Computed values

compound & symmetry & case & functional & remark & result & experiment \\
\hline
HfSeH₂ & R-3m, #166 & neutral interstitial Li atom, vs. pure elements, 32 atoms/cell & HSE06+D3(BJ) & doubtful: it includes the strain energy of another functional's geometry & formation energy -1.47 eV & - \\
HfNiZn11 & P-1 & neutral Zn vacancy (next to 2 Ni and 8 Zn), 26-atom cell, from the pure elements & HSE06 & doubtful: it includes the strain energy of another functional's geometry & formation energy 0.96 eV & - \\
Ba2PdO3 & Immm & - & vdW-DF-cx & - & volume 17.3 Å³/atom & volume = 17.39 Å³/atom (diffraction) \\
CaLaPd₄Ge₂ (11-20) & P-6m2, #187 & d_slab = 10.9 Å & r2SCAN & - & mean distance to the nearest neighbour 2.638 Å; distance between the film's outermost nuclei 8.702 Å; shortest distance between two atoms 2.488 Å & - \\
YMn₂Ge₂ & I4/mmm, #139 & neutral Ge monovacancy, supercell of 25 atoms & HSE06 & - & density of states within about 0.4 eV of the Fermi level 0.302 states/eV per atom; spin polarisation near the Fermi level -21.24 %; net spin moment of the cell 41.08 μB; largest spin moment on one atom 4.208 μB & - \\
AgCuIn2S4 & I-42m & - & r2SCANh & - & calculated band gap 0.96 eV & - \\
V₂WMo₂ & R-3m, #166 & - & r2SCAN+rVV10 & - & formation energy -0.12 eV/atom & - \\
Ca₂Rh (111) & Fm-3m, #225 & d_slab = 15.7 Å & optB86b-vdW & - & work function 2.80 eV & - \\